Compound; Space group; Case; measured; Method; Remark; Result
Cu2AlGaO4 (copper aluminum gallium oxide); Imm2; under biaxial strain of -0.5% in the (001) plane; -; r2SCAN meta-GGA; -; "maximum first-shell bond length around copper 1.855 Å; lattice strain perpendicular to the (001) planes 0.325 %"
VWO5; Amm2; -; -; LAK; -; "average DOS within approximately ±0.2 eV of the Fermi level 0.175 states/eV per atom; spin polarization around the Fermi energy 83.73 %; largest on-site spin moment 0.946 Bohr magnetons"
SnGeSi2O8; P3; -; -; PBEsol+D3(BJ); doubtful; reciprocal of the direction-averaged inverse hole effective mass 2.427 m₀
Cd2SSe; R-3m; at p = 0.5 GPa; -; GGA-PBEsol; -; mean atomic volume 20.7 Å³/atom
zinc-blende GaSb; F-43m; +0.8% uniaxial strain along [001]; unstrained GaSb (zincblende, F-43m): density = 5610 kg/m³ (298 K); GGA-PBEsol; -; "ρ 5.554 g/cc; ⟨dNN⟩ 2.649 Å; shortest Ga–neighbor distance in the first coordination shell 2.649 Å; maximum first-shell bond length around gallium 2.649 Å; average transverse strain -0.235 %"
Cr2FeCoO6 (chromium iron cobalt oxide); R3; -; -; SevenNet-0 (machine-learned potential); -; "arithmetic mean of the Voigt and Reuss shear moduli 44.93 GPa; Hill Young's modulus EH 121.7 GPa; single-crystal elastic constant C11 223.9 GPa; single-crystal elastic constant C12 124.5 GPa; single-crystal elastic constant C13 95.90 GPa; single-crystal elastic constant C33 184.7 GPa"
WMo3S5Se3; Pm; uniaxial ε_[010] = +3%, ε⊥ = 0; -; HSE06@PBE; -; theoretical band-gap energy 1.22 eV
HfTa4C2N3; R3m; at 8 GPa; -; WC; -; average DOS within approximately ±0.2 eV of the Fermi level 0.285 states/eV per atom
SrPb2Zr3O9; Amm2; -; -; HSE06@PBE; -; theoretical band-gap energy 4.49 eV
ZrGeO4; P-4m2; -; -; DFT-LDA; -; lowest zone-center optical phonon frequency (negative if imaginary) -96.94 1/cm
ZnSiN2; R3m; -; -; HSE06@PBE; -; theoretical band-gap energy 2.20 eV
CrMoN2 (chromium molybdenum nitride); P63/mmc; under biaxial strain of +2.4% in the (0001) plane; -; GGA-PBEsol; -; mean atomic volume 9.1 Å³/atom
GeSi3O8; Cmmm; -1.6% biaxial strain in the (001) plane; -; GGA-PBEsol; without LO-TO splitting; highest-frequency Γ mode without LO–TO splitting 934 1/cm
InGaN2 (indium gallium nitride); P3m1; +1.2% [0001] uniaxial strain; -; GGA-PBEsol; -; "lattice parameter a 3.344 Å; c 5.567 Å; ρ 6.548 g/cc; ⟨dNN⟩ 1.998 Å; shortest N–neighbor distance in the first coordination shell 1.931 Å; maximum first-shell bond length around nitrogen 2.183 Å"
Pt2Ru3 intermetallic; I4/mmm; under biaxial strain of +0.8% in the (001) plane; -; SevenNet-l3i5 (machine-learned potential); -; "ΔE vs. the undeformed cell 1.544 meV per atom; average in-plane stress (σxx + σyy)/2 (tensile > 0) 2.064 GPa"
WC-type VN; P-6m2; -; VN (Fm-3m): volume = 8.79 Å³/atom (diffraction); MACE-MPA-0 (machine-learned potential); -; mean atomic volume 8.8 Å³/atom